DFT (r2SCAN) predicts that silver-site lead (PbAg) in FrAg2CuSe2 in C2/m (1 in 8) has a length of lattice vector a of 9.387 Å, a b-axis lattice constant of 6.092 Å, a unit-cell edge length c of 7.232 Å, a mean distance between the dopant and its 6 nearest neighbours of 3.055 Å and a relative change in volume per atom of 2.195 %.

DFT (r2SCAN) gives SrTiO3 in Imma a length of lattice vector a of 5.522 Å, a b-axis lattice constant of 7.805 Å and a unit-cell edge length c of 5.530 Å.

DFT (r2SCAN) predicts that HfTa4C5 in I4/m has a length of lattice vector a of 7.104 Å and a unit-cell edge length c of 4.492 Å.

DFT (r2SCAN) predicts that indium-site platinum (PtIn) in AgInTe2 in I-42d (1 in 8) has a length of lattice vector a of 6.501 Å, a unit-cell edge length c of 12.62 Å, a mean distance between the dopant and its 4 nearest neighbours of 2.606 Å and a relative change in volume per atom of -2.252 %.

DFT (r2SCAN) gives molybdenum-site iron (FeMo) in Ta2Mo in C2/m (1 in 12) a length of lattice vector a of 9.799 Å, a b-axis lattice constant of 4.529 Å, a unit-cell edge length c of 5.568 Å, a mean distance between the dopant and its 8 nearest neighbours of 2.740 Å and a relative change in volume per atom of -0.885 %.

DFT (r2SCAN) gives CaPdP in Amm2 (remark: doubtful: the k-mesh, or the interpolation on it, may be too coarse) a length of lattice vector a of 4.145 Å.

DFT (r2SCAN) predicts that Pt2NiCu5 in Pbam has a length of lattice vector a of 5.214 Å, a b-axis lattice constant of 10.43 Å and a unit-cell edge length c of 3.637 Å.

DFT (r2SCAN) predicts that ordered Hf0.6Ti0.4C in C2/m has a length of lattice vector a of 5.549 Å, a b-axis lattice constant of 16.00 Å and a unit-cell edge length c of 3.204 Å.

DFT (r2SCAN) predicts that Ba2CuGe3 in Fmmm has a length of lattice vector a of 8.598 Å, a b-axis lattice constant of 10.01 Å and a unit-cell edge length c of 14.89 Å.

DFT (r2SCAN) gives cobalt-site magnesium (MgCo) in Heusler Co2MnGa in Fm-3m (1 in 16) a length of lattice vector a of 5.735 Å, a mean distance between the dopant and its 8 nearest neighbours of 2.591 Å and a relative change in volume per atom of 3.068 %.

DFT (r2SCAN) predicts that gold-site nickel (NiAu) in HfZr2PtAu2Al3 in Amm2 (1 in 8) has a length of lattice vector a of 4.087 Å, a b-axis lattice constant of 11.64 Å, a unit-cell edge length c of 6.774 Å, a mean distance between the dopant and its 9 nearest neighbours of 2.697 Å and a relative change in volume per atom of -1.159 %.

DFT (r2SCAN) gives Mn2Fe3 in P4/mmm (remark: doubtful: the cells may be in different spin or electronic states, so their differences needn't come from the stated change) a length of lattice vector a of 2.534 Å and a unit-cell edge length c of 19.45 Å.

DFT (r2SCAN) gives silicon-site bismuth (BiSi) in γ-Nb5Si3 (1 in 12) a length of lattice vector a of 7.596 Å, a unit-cell edge length c of 5.291 Å, a mean distance between the dopant and its 11 nearest neighbours of 2.933 Å and a relative change in volume per atom of 2.364 %.

hybrid DFT (HSE06) gives MgGeP2 in Fdd2 a length of lattice vector a of 8.136 Å, a b-axis lattice constant of 8.138 Å, a unit-cell edge length c of 10.61 Å, a theoretical density of 3.006 g/cm^3, a mean distance to the closest neighbouring atom of 2.380 Å and an average bond length from Mg to its 4 closest atoms of 2.537 Å. Experiment gives MgGeP2 (sphalerite, F-43m) a density of 2.92 g/cm³ (298 K, X-ray).

DFT (r2SCAN) gives CrBr2 in P42/mnm a length of lattice vector a of 6.788 Å, a unit-cell edge length c of 3.690 Å, a theoretical density of 4.138 g/cm^3, a mean distance to the closest neighbouring atom of 2.535 Å and a minimum atomic pair distance r_min of 2.535 Å. When CrBr2 (C2/m) is measured, the density is 4.356 g/cm³.

DFT (r2SCAN) predicts that Te substituting for Se (site 2 of 3) in Pb7S4Se3 in P1 (1 in 6) has a length of lattice vector a of 4.302 Å, a b-axis lattice constant of 4.302 Å, a unit-cell edge length c of 21.61 Å, a mean distance between the dopant and its 6 nearest neighbours of 3.114 Å and a relative change in volume per atom of 1.669 %.

DFT (r2SCAN) predicts that aluminum-site lithium (LiAl) in A15 Nb3Al (12.5% Li) has a length of lattice vector a of 5.182 Å, a mean distance between the dopant and its 12 nearest neighbours of 2.922 Å and a relative change in volume per atom of -0.153 %.

DFT (r2SCAN) gives Zr2AuAl2 in P4/mbm a length of lattice vector a of 6.592 Å, a unit-cell edge length c of 4.324 Å, a theoretical density of 7.660 g/cm^3, a mean distance to the closest neighbouring atom of 2.672 Å and a minimum atomic pair distance r_min of 2.555 Å.

DFT (PBEsol) gives Cr3N2 in R-3c a length of lattice vector a of 4.654 Å and a unit-cell edge length c of 14.11 Å.

DFT (r2SCAN) gives hexagonal Ga2S3 a length of lattice vector a of 6.477 Å and a unit-cell edge length c of 18.14 Å. Experiment gives Ga2S3 (P61) a = 6.385, c = 18.04 Å (diffraction structure determination).

DFT (r2SCAN) predicts that Pb substituting for Ga in InGaAsSb in P-4m2 (12.5% Pb) has a length of lattice vector a of 4.368 Å, a unit-cell edge length c of 12.34 Å, a mean distance between the dopant and its 4 nearest neighbours of 2.847 Å and a relative change in volume per atom of 2.452 %.

DFT (r2SCAN) gives niobium-site molybdenum (MoNb) in Heusler NbRu2Al (1 in 8) a length of lattice vector a of 6.143 Å, a mean distance between the dopant and its 8 nearest neighbours of 2.638 Å and a relative change in volume per atom of -0.557 %.

DFT (PBEsol) gives InNiO3 in R3c a length of lattice vector a of 5.196 Å and a unit-cell edge length c of 13.32 Å.

DFT (r2SCAN) gives BaFeS2O8 in P-3 a length of lattice vector a of 5.059 Å and a unit-cell edge length c of 7.434 Å.

DFT (r2SCAN) gives LaScRhSi2 in I-4m2 a length of lattice vector a of 4.199 Å and a unit-cell edge length c of 11.11 Å.

DFT (r2SCAN) gives arsenic-site phosphorus (PAs) (site 1 of 2) in Zn2Sn2NAs3 in C2 (1 in 12) a length of lattice vector a of 12.33 Å, a b-axis lattice constant of 5.610 Å, a unit-cell edge length c of 5.563 Å, a mean distance between the dopant and its 4 nearest neighbours of 2.523 Å and a relative change in volume per atom of -0.687 %.

DFT (r2SCAN) predicts that Nb2Al3 in Fdd2 has a length of lattice vector a of 9.188 Å, a b-axis lattice constant of 13.24 Å and a unit-cell edge length c of 5.331 Å.

DFT (PBEsol) predicts that ZnCo2O4 in I41/amd has a length of lattice vector a of 5.688 Å and a unit-cell edge length c of 8.043 Å.

hybrid DFT (HSE06) gives Hf substituting for Zr in ZrNbNO3 in P21 (1 in 4) a length of lattice vector a of 5.059 Å, a b-axis lattice constant of 5.086 Å, a unit-cell edge length c of 5.282 Å, a mean distance between the dopant and its 7 nearest neighbours of 2.158 Å and a relative change in volume per atom of -0.152 %.

DFT (r2SCAN) predicts that ordered Mg0.25Cd0.5Hg0.25S in I-42m has a length of lattice vector a of 5.827 Å and a unit-cell edge length c of 11.69 Å.

r2SCAN+D3(BJ) gives tellurium-site bismuth (BiTe) (site 1 of 4) in PtSTe in Pm (1 in 8) a length of lattice vector a of 6.592 Å, a b-axis lattice constant of 3.790 Å, a unit-cell edge length c of 10.50 Å, a mean distance between the dopant and its 3 nearest neighbours of 2.734 Å and a relative change in volume per atom of 0.047 %.

DFT (r2SCAN) predicts that AgInTe4 in P-1 has a length of lattice vector a of 4.304 Å, a b-axis lattice constant of 6.833 Å, a unit-cell edge length c of 7.341 Å, a theoretical density of 6.625 g/cm^3, a mean distance to the closest neighbouring atom of 2.787 Å and an average bond length from Ag to its 6 closest atoms of 2.992 Å.